{"compound": "Al2PSb", "space_group": "Cm", "method": "GW (G₀W₀@HSE06)", "calculated bandgap [eV]": 1.71}
{"compound": "Li2K2SeTe", "space_group": "P4mm, #99", "system": "ε_[110] = -2.4%, uniaxial", "method": "HISS", "calculated bandgap [eV]": 3.58}
{"compound": "PtZrS3Te", "space_group": "P3m1, #156", "system": "biaxial ε_∥ = -1%, (0001) plane", "method": "rVV10", "remark": "doubtful: the gap is so narrow that the bands may be crossed or inverted", "calculated bandgap [eV]": 0.05}
{"compound": "strontium orthoplumbate", "space_group": "I4/mmm, #139", "measured": "Sr2PbO4 (orthorhombic Pbam): band gap = 1.75 eV (powder, 300 K, UV-Vis diffuse reflectance)", "method": "RS-DDH+SOC", "calculated bandgap [eV]": 3.15}
{"compound": "MgCd4S4Se", "space_group": "R3m, #160", "system": "biaxial ε_∥ = +0.8%, (11-20) plane", "method": "TASK", "calculated bandgap [eV]": 2.30}
{"compound": "SnBe2GeP4", "space_group": "I-4, #82", "method": "r2SCAN meta-GGA", "calculated bandgap [eV]": 1.16}
{"compound": "Ta2BiInO8", "space_group": "P-1, #2", "system": "biaxial ε_∥ = +0.8%, (001) plane", "method": "RS-DDH+SOC", "calculated bandgap [eV]": 4.58}
{"compound": "Sn3InBa2", "space_group": "Cm, #8", "method": "HSE06 hybrid DFT", "remark": "doubtful: it relaxed to a cell whose proportions differ from the given one's by over 8%", "calculated bandgap [eV]": 0.00}
{"compound": "Ti2Ta2GeSi", "space_group": "P4mm, #99", "method": "vdW-DF3-opt1", "calculated bandgap [eV]": 0.00}
{"compound": "Mo3WC4", "space_group": "P-6m2, #187", "method": "r2SCAN meta-GGA", "calculated bandgap [eV]": 0.00}
{"compound": "Ge4SSe2Te", "space_group": "Cmmm, #65", "method": "TASK", "calculated bandgap [eV]": 0.00}
{"compound": "RbCsGeBr2Cl2", "space_group": "I4mm, #107", "method": "HISS", "calculated bandgap [eV]": 2.05}
{"compound": "AlInSc2N4", "space_group": "P3m1, #156", "system": "P = 4 GPa", "method": "HSE06 hybrid DFT", "remark": "doubtful: the cell's symmetry or starting geometry may have kept it from a lower structure", "calculated bandgap [eV]": 2.88}
{"compound": "Si4Ge3Sn", "space_group": "R3m, #160", "method": "HSE06 hybrid DFT", "calculated bandgap [eV]": 0.30}
{"compound": "In4LaCa", "space_group": "Imm2, #44", "system": "ε_[100] = -1%, uniaxial", "method": "HSE06 hybrid DFT", "calculated bandgap [eV]": 0.00}
{"compound": "indium monosulfide", "space_group": "I4/mmm, #139", "measured": "InS (orthorhombic, Pnnm): band gap = 1.9 eV", "method": "r2SCAN+D3(BJ)", "calculated bandgap [eV]": 0.28}
{"compound": "Cu3AsS4", "space_group": "P-43m, #215", "system": "biaxial ε_∥ = +2.4%, (001) plane", "measured": "unstrained Cu3AsS4 (Pmn21): band gap = 1.36 eV", "method": "rMS-RPBEl", "calculated bandgap [eV]": 0.00}
{"compound": "rubidium niobate", "space_group": "R3m, #160", "method": "GW (G₀W₀@r2SCAN)", "calculated bandgap [eV]": 4.12}
{"compound": "CdZnIn4O8", "space_group": "R3m", "method": "M08-SO", "calculated bandgap [eV]": 4.78}
{"compound": "Pt5ZrSb", "space_group": "P4/mmm, #123", "method": "mBEEF", "calculated bandgap [eV]": 0.00}
{"compound": "VSc2C2", "space_group": "C2/c, #15", "method": "r2SCAN meta-GGA", "calculated bandgap [eV]": 0.00}
{"compound": "NiSc2Mg2", "space_group": "I4/mmm, #139", "system": "biaxial ε_∥ = +2%, (001) plane", "method": "HSE06 hybrid DFT", "calculated bandgap [eV]": 0.00}
{"compound": "titanium dioxide-II", "measured": "TiO2 (Pbcn): band gap = 3.18 eV (powder, nanostructure, valence-loss EELS and UV-VIS diffuse reflectance)", "method": "HSE06 hybrid DFT", "calculated bandgap [eV]": 4.19}
{"compound": "Sr2STe", "space_group": "R-3m, #166", "system": "constrained to the Ba2STe lattice", "method": "DD-r2SCANH", "calculated bandgap [eV]": 3.42}
{"compound": "Hf3Ti2In", "space_group": "Cmmm", "system": "at 3 GPa", "method": "HSE06 hybrid DFT", "calculated bandgap [eV]": 0.00}
{"compound": "Al3NiCoRu", "space_group": "P4mm, #99", "method": "GGA-PBEsol", "calculated bandgap [eV]": 0.00}
{"compound": "silver nitrate", "space_group": "R-3c, #167", "system": "sheared by +1.5% between the [0001] and [11-20] axes", "method": "r2SCANh", "calculated bandgap [eV]": 2.97}
{"compound": "K2BaSrI6", "space_group": "R3", "system": "-1% biaxial strain in the (0001) plane", "method": "HSE06 hybrid DFT", "calculated bandgap [eV]": 5.15}
{"compound": "Tl2CdSnTe3Se", "space_group": "Cm", "method": "HSE06 hybrid DFT", "calculated bandgap [eV]": 0.00}
{"compound": "FrKF2", "space_group": "R-3m", "method": "CAM-B3LYP", "calculated bandgap [eV]": 9.99}
{"compound": "GaAl2N2P", "space_group": "Cm", "method": "HSE06 hybrid DFT", "calculated bandgap [eV]": 0.92}
{"compound": "Ag4ScY", "space_group": "Cmmm, #65", "method": "HSE06 hybrid DFT", "calculated bandgap [eV]": 0.00}